Calculations on V3ZrS5Te3 [P3m1, #156] with rVV10 yield a magnetic moment of 0.28 μ_B/atom. With PET-OMAD-S (machine-learned potential), we obtain for Mg2HfZn3 [P4/mmm] a VRH shear modulus G of 39.49 GPa, a Hill-averaged Young's modulus of 99.68 GPa, an elastic constant C11 of 100.2 GPa, an elastic constant C12 of 60.10 GPa, an elastic constant C13 of 54.56 GPa and an elastic constant C33 of 91.29 GPa. Calculations on P2Te3 [C2/m, #12] with HSE06+D3(BJ) yield a V/N of 23.8 Å³/atom. Calculations on ordered CdS0.5Se0.25Te0.25 [I-42m, #121] with GGA-PBEsol yield a Θ_D (elastic) of 188.9 K. Calculations on AlB2-type yttrium disilicide ([1-100] axis strained uniaxially by +3.6%) with GGA-PBEsol (remark: doubtful) yield an energy difference ΔE with respect to the unstrained lattice of -6.353 meV per atom. Experiment gives NiAl (Pm-3m) a volume of 11.96 Å³/atom (diffraction). With WC, we obtain for B2 nickel monoaluminide [Pm-3m, #221] a V/N of 11.9 Å³/atom. Calculations on Hg6SSe4Te [P3m1, #156] with PET-MAD-S 1.6 (machine-learned potential) yield an enthalpy of formation of -0.23 eV per atom. Calculations on TiMoNi [Fmmm, #69] with GGA-PBEsol yield a longitudinal wave velocity of the polycrystalline aggregate of 6.216 km/s, a transverse sound velocity v_t of the polycrystalline aggregate of 3.038 km/s and a Θ_D (elastic) of 422.4 K. With LDA, we obtain for NaBe4As3 [P4/mmm, #123] (remark: doubtful: it includes the strain energy of another functional's geometry) an enthalpy of formation of -0.19 eV per atom. In experiments on unstrained MgO (Fm-3m), the thermal conductivity is 38 W/(m K) (ceramic, 298 K), the thermal conductivity is 53 W/(m K) (300 K, time-domain thermoreflectance) and the thermal conductivity is 34.3 W/(m K) (298 K). With PET-OMAD-S (machine-learned potential), we obtain for magnesium oxide (MgO) [P42/mnm, #136] ([110] axis strained uniaxially by -1.5%) a lattice thermal conductivity (κ_xx + κ_yy + κ_zz)/3 at room temperature of 63.35 W m⁻¹ K⁻¹, a lattice thermal conductivity κ_⊥ (normal to c) at room temperature of 56.63 W m⁻¹ K⁻¹, a c-axis κ_lat at room temperature of 76.78 W m⁻¹ K⁻¹ and a directionally averaged lattice thermal conductivity at room temperature without isotope scattering of 68.20 W m⁻¹ K⁻¹. With SG4, we obtain for TaTiW2 [P2/m, #10] an electronic density of states near the Fermi level (within about 0.2 eV) of 1.116 states/eV per atom and a mean Fermi velocity ⟨v_F⟩ of 3.904 10⁵ m/s. With SCAN, we obtain for LiTiNO [Pmmn] (remark: doubtful: it includes the strain energy of another functional's geometry) an enthalpy of formation of -2.30 eV per atom.